Simulation summary

Q: What does r2SCAN meta-GGA give for the (0 0 1) Ba<sub>8</sub>AuIn<sub>2</sub> surface [C2/m, monoclinic] (film thickness 7.6 Å)?
A: The work function φ is 2.50 eV.

Q: What does HSE06 hybrid DFT give for the (11-20) surface of LaYBi2 [R-3m] (4.5 Å film)?
A: The calculated electronic band gap is 1.05 eV.

Q: What does DFT-LDA give for In<sub>8</sub>Ga [I4/mmm, tetragonal] (remark: doubtful)?
A: The DOS within ~0.4 eV of E<sub>F</sub> is 0.405 states/eV per atom.

Task: estimate the r2SCAN meta-GGA result for the point defect N<sub>O</sub> (site 8 of 8) in HfNbTi<sub>2</sub>O<sub>8</sub> [Pmm2, orthorhombic] (1/16 substitution).
Answer: DOS within ~0.4 eV of E<sub>F</sub> 0.209 states/eV per atom

Q: What does DFT (PBEsol) give for the (110) surface of cubic BAs [F-43m] (16.9 Å film)?
A: The electron affinity χ is 4.87 eV.

Task: estimate the r2SCAN meta-GGA result for NaCl-type americium phosphide.
Answer: elastic stiffness constant C<sub>44</sub> 33.51 GPa, largest single-site spin moment (m<sub>max</sub>) 5.952 μB, polycrystalline Poisson's ratio ν (Hill average) 0.219, longitudinal sound speed in the polycrystalline material 3.780 km s⁻¹, transverse acoustic velocity v<sub>T</sub> in polycrystalline form 2.269 km s⁻¹ and Debye characteristic temperature from elastic data 258.5 K

Q: What does HSE06 hybrid DFT give for Sr3MgHf2Zr2Sb8 [C2/m]?
A: The calculated electronic band gap is 0.00 eV.

Task: estimate the rVV10 result for the point defect Fe<sub>Hg</sub> in montroydite (mercuric oxide) (1/16 substitution) (remark: doubtful: the moment doesn't fit the electron count, so bands are partly filled on this k-mesh).
Answer: calculated width of the largest electronic gap close to E<sub>F</sub> 0.269 eV and calculated HOMO-LUMO energy gap ΔE<sub>HL</sub> 0.000 eV
As measured, undoped HgO (Pnma) has a band gap of 1.9 eV (powder).

Task: estimate the r2SCAN-L result for Fe<sub>2</sub>Al<sub>3</sub>Si [Fd-3m, cubic].
Answer: DOS within ~0.4 eV of E<sub>F</sub> 0.573 states/eV per atom

Task: estimate the CHGNet 0.3.0 (machine-learned potential) result for the (1 1 0) TiTa<sub>2</sub> surface [I4/mmm, tetragonal] (film thickness 7.0 Å).
Answer: surface energy per unit area 1.67 J m⁻²

Q: What does PBEsol+DMFT give for LaFeAl<sub>4</sub> [Pmma, orthorhombic]?
A: The largest long-lived d-shell local moment in the paramagnetic state is 0.336 μB, the largest equal-time local magnetic moment of any d shell is 1.699 μB and the quasiparticle mass enhancement factor m*/m<sub>b</sub> is 1.273.

Q: What does r2SCAN meta-GGA give for a neutral Cu vacancy (site 2 of 2) in AuCu6In [P-6m2] (24-atom cell)?
A: The avg. 1NN radial relaxation around the defect (+ outward, − inward) is -0.014 angstrom and the largest atomic shift in the host crystal is 0.159 angstrom.

Q: What does r2SCAN+SOC give for the (11-20) In<sub>5</sub>P<sub>4</sub>As surface [R-3m, rhombohedral] (film thickness 7.7 Å) (remark: doubtful)?
A: The DOS within ~0.2 eV of E<sub>F</sub> is 0.291 states/eV per atom.

Q: What does HSE12s give for the neutral point defect V<sub>O</sub> (site 2 of 3) in Sr<sub>3</sub>CaFe<sub>4</sub>O<sub>12</sub> [P4/mmm, tetragonal] (40 atoms per supercell) (remark: doubtful)?
A: The net μ<sub>spin</sub> per cell is 34 μB.

Q: What does PET-OMAD-S (machine-learned potential) give for Ru<sub>4</sub>Pd<sub>4</sub>Sb<sub>3</sub>As [P-43m, cubic]?
A: The formation energy from the elements is -0.05 eV per atom.

Task: estimate the DFT (PBEsol) result for Be substituting for Cd in zinc-blende CdS [F-43m] (1 in 16).
Answer: substitution energy E<sub>sub</sub> -0.53 eV

Task: estimate the DFT (PBEsol) result for Cd substituting for Pd in Ti3Pd [Pm-3n] (1 in 8).
Answer: DOS within ~0.4 eV of E<sub>F</sub> 1.292 states/eV per atom

Q: What does MACE-MPA-0 (machine-learned potential) give for the neutral point defect Cl<sub>i</sub> in MnCl<sub>4</sub> (manganese tetrachloride) [P2/c, monoclinic] (30-atom host supercell, Cl-rich regime) (remark: doubtful: it includes the strain energy of another functional's geometry)?
A: The energy of formation is 1.14 eV.

Task: estimate the optB88-vdW result for the (0 0 1) KGaSe<sub>2</sub> surface [C2/c, monoclinic] (film thickness 16.1 Å).
Answer: E<sub>vac</sub> − E<sub>VBM</sub> 5.25 eV

Q: What does DFT-LDA give for the (1 0 0) AgInSn<sub>3</sub> surface [C2/m, monoclinic] (film thickness 9.2 Å)?
A: The calculated electronic band gap is 0.00 eV.

Q: What does r2SCAN-L give for the point defect Mo<sub>Pt</sub> in L12 FePt<sub>3</sub> (1/24 substitution) (remark: not the ground state; doubtful)?
A: The DOS within ~0.4 eV of E<sub>F</sub> is 0.914 states/eV per atom, the spin polarization near the Fermi level is -38.57 %, the net μ<sub>spin</sub> per cell is 31.84 μB and the largest single-site spin moment (m<sub>max</sub>) is 3.251 μB.

Task: estimate the BEEF-vdW result for Nb substituting for Bi (next to 3 S) in Bi3Te2S [P-3m1] (1 in 18).
Answer: net μ<sub>spin</sub> per cell 1.994 μB and largest single-site spin moment (m<sub>max</sub>) 0.921 μB

Task: estimate the DFT (PBEsol) result for Co<sub>6</sub>NiCu<sub>3</sub> [P3m1, trigonal].
Answer: DOS within ~0.4 eV of E<sub>F</sub> 0.943 states/eV per atom, spin polarization near the Fermi level -55.13 % and largest single-site spin moment (m<sub>max</sub>) 1.645 μB

Q: What does rev-vdW-DF2 give for La<sub>2</sub>Pd<sub>2</sub>SiGe<sub>3</sub> [Amm2, orthorhombic]?
A: The DOS within ~0.4 eV of E<sub>F</sub> is 0.420 states/eV per atom.

Task: estimate the DFT (PBEsol) result for Ir substituting for Si in cubic CaSiO3 perovskite [Pm-3m] (1 in 7).
Answer: calculated width of the largest electronic gap close to E<sub>F</sub> 2.548 eV and calculated HOMO-LUMO energy gap ΔE<sub>HL</sub> 0.000 eV

Task: estimate the rSCAN result for Sr4CrMoO8 [Cmmm].
Answer: total magnetic moment per atom 0.26 μB per atom

Q: What does DFT-LDA give for the (001) surface of Cu6Zn5Ge [P2/m] (6.4 Å film) (remark: doubtful: it includes the strain energy of another functional's geometry)?
A: The surface energy per unit area is 1.40 J m⁻².

Task: estimate the DFT (PBEsol) result for the (0001) surface of Pt3Pd [P63/mmc] (7.0 Å film).
Answer: surface energy per unit area 1.62 J m⁻²

Task: estimate the rev-vdW-DF2 result for Pt substituting for Nb in 1T-NbS2 [P-3m1] (1 in 9) (remark: doubtful: it includes the strain energy of another functional's geometry).
Answer: substitution energy E<sub>sub</sub> 2.88 eV

Q: What does HSE03 give for the (110) surface of CaMg5La4 [P4/mmm] (11.1 Å film) (remark: doubtful)?
A: The DOS within ~0.2 eV of E<sub>F</sub> is 0.828 states/eV per atom.

Task: estimate the DFT (PBEsol) result for the neutral point defect Sc<sub>Hf</sub> in Sc<sub>4</sub>HfNi<sub>5</sub> [P4/mmm, tetragonal] (40 atoms per supercell).
Answer: DOS within ~0.4 eV of E<sub>F</sub> 0.730 states/eV per atom

Task: estimate the r2SCAN+D3(BJ) result for Sn substituting for Sb in SbSeCl [R-3m] (1 in 8).
Answer: unit-cell parameter a 4.007 angstrom, lattice constant c 36.57 angstrom, avg. dopant–NN distance (6 neighbors) 2.744 angstrom and change in cell volume per atom 0.320 %